Computed values

Formula & Symmetry & Method & Remark & Result & experiment \\
\hline
cubic Mn7Fe & Fm-3m & DFT-r2SCAN & - & E_f 0.06 eV per atom & - \\
monoclinic Cu2ZnSiSe3S & Cm & r²SCAN+rVV10 & - & bulk modulus B_0 79 GPa & - \\
monoclinic YZn11Al & C2/m & DFT-r2SCAN & - & ρ(300 K) for 8 nm × 8 nm wire (r2SCAN, SOC-corrected where applicable) 20.2 micro-ohm cm; Drude momentum relaxation time of electrons at 300 K in r2SCAN, with any spin-orbit coupling correction included 10.9 fs; phonon-limited resistivity at 77 K from the Ziman formula (r2SCAN, including any spin-orbit correction) 2.54 micro-ohm cm; ω_p (r2SCAN + SOC correction, if any) 5.72 eV; relative increase in electron-phonon resistivity with temperature at 300 K in r²SCAN (spin-orbit correction included, if any) 0.353 % per K; r2SCAN electrical resistivity anisotropy ratio (max/min, including any SOC correction) 1.61 & - \\
orthorhombic Mg7In5(061) surface & Cmmm & DFT-r2SCAN & - & E_surf 0.54 J/m^2 & - \\
monoclinic Cu2SiS3(13-3) surface & - & r²SCAN+rVV10 & may be polar & E_surf 0.67 J/m^2 & - \\
CuFeO3 & P2/m & r²SCAN+U & - & largest atomic magnetic moment 3.87 μB; saturation magnetic polarisation J_s 0.00 T; E(lowest non-FM order) − E(FM) -181 meV per magnetic atom & - \\
orthorhombic Rb2Pt(CN)4 & Imma & DFT-r2SCAN & - & atomic volume 21.1 Å3/atom & volume = 21.08 Å³/atom (diffraction) \\
rhombohedral Ta2W2O11 & R-3m & r²SCAN+D4 & - & E_f -2.67 eV per atom & - \\